AM05 predicts that tetragonal Cd<sub>2</sub>S<sub>3</sub>Zn (I-4m2) (+1.5% biaxial strain in the (001) plane) has a computed energy gap of 1.48 eV.

r²SCAN gives orthorhombic barium silicide (BaSi<sub>2</sub>) (Pnma) a computed energy gap of 0.87 eV. Measurements on BaSi2 (Pnma) find a band gap of 1.3 eV.

GGA-PBE predicts that tetragonal ordered PbZr<sub>0.5</sub>Ti<sub>0.5</sub>O<sub>3</sub> (P4mm) has a computed energy gap of 1.84 eV.

GGA-PBE gives GeSiC2 (P3m1) (on the lattice of SnSiC2) a computed energy gap of 1.68 eV.

PBEsol+SOC predicts that a 2D form of germanium monoselenide (GeSe) (+1.5% biaxial strain in its plane) has a computed energy gap of 0.98 eV.

DFT-LDA predicts that B2 AlPt (Pm-3m) has a computed energy gap of 0.00 eV. Measurements on AlPt (cubic chiral B20 (FeSi type), P213) find a band gap of 0 eV (metallic, no gap).

HSE06@PBE gives tetragonal CaO<sub>4</sub>Sn<sub>2</sub>Zn (I4mm) a computed energy gap of 2.41 eV.

GGA-PBEsol predicts that tetragonal CoF<sub>6</sub>K<sub>2</sub>Pd (P4/mmm) (on the lattice of K2CoNiF6) has a computed energy gap of 0.00 eV.

rev-vdW-DF2 predicts that orthorhombic Ge<sub>5</sub>Sn (Imm2) has a computed energy gap of 0.00 eV.

rev-vdW-DF2 gives 3R-molybdenum(IV) selenide a computed energy gap of 0.82 eV. As measured, MoSe2 (3-layer polytype, R3m) has an optical gap of 1.4 eV (nanostructure, 2 layers, 4 K, photoluminescence).

HSE06@PBE predicts that monoclinic ordered Ge<sub>0.75</sub>Si<sub>0.25</sub>O<sub>2</sub> (C2) (+1% biaxial strain in the (001) plane) has a computed energy gap of 5.75 eV.

AM05 predicts that trigonal In<sub>3</sub>Ni<sub>2</sub> (P-3m1) has a computed energy gap of 0.00 eV.

HSE06@PBE gives PbCl2-type barium dichloride (+1.5% biaxial strain in the (100) plane, other dimensions held) a computed energy gap of 6.43 eV.

GW (G0W0 from PBE) predicts that Na3Cl2I (P-6m2) has a computed energy gap of 4.63 eV.

HSE gives trigonal ordered HgS<sub>0.5</sub>Se<sub>0.5</sub> (P3m1) (-3.6% biaxial strain in the (0001) plane) a computed energy gap of 0.00 eV.

WC gives orthorhombic ordered Ta<sub>1.5</sub>Nb<sub>0.5</sub>O<sub>5</sub> (Amm2) (at 1.5 GPa) a computed energy gap of 2.59 eV.

DFT-LDA gives hexagonal ordered InSe<sub>0.5</sub>S<sub>0.5</sub> (P-6m2) a computed energy gap of 0.30 eV.

LDA (VWN) predicts that trigonal Al<sub>2</sub>C<sub>4</sub>Ti<sub>3</sub>W<sub>3</sub> (P3m1) has a computed energy gap of 0.00 eV.

revPBE+D3(BJ) gives tetragonal As<sub>3</sub>RbZn<sub>4</sub> (P4/mmm) (+0.75% biaxial strain in the (001) plane) a computed energy gap of 0.00 eV. In the lab, unstrained As3RbZn4 (P4/mmm) shows a band gap of 0.58 eV (polycrystal, Arrhenius fit of intrinsic resistivity above 595 K).

rev-vdW-DF2 predicts that trigonal ordered AlSe<sub>0.75</sub>S<sub>0.25</sub> (P3m1) has a computed energy gap of 1.20 eV.

GW (G0W0 from PBE) predicts that InGaP2 (P3m1) (-0.8% biaxial strain in the (0001) plane) has a computed energy gap of 1.35 eV. Measurements on unstrained Ga0.5In0.5P (alloy, F-43m) find a band gap of 1.98 eV.

DFT-LDA predicts that orthorhombic Ni<sub>2</sub>Pt (Cmmm) has a computed energy gap of 0.00 eV.

HSEsol predicts that triclinic As<sub>2</sub>In<sub>3</sub>Sb (P1) has a computed energy gap of 0.00 eV.

r²SCAN+rVV10 gives SnGeO2S2 (Cmmm) (at 12 GPa) a computed energy gap of 0.00 eV.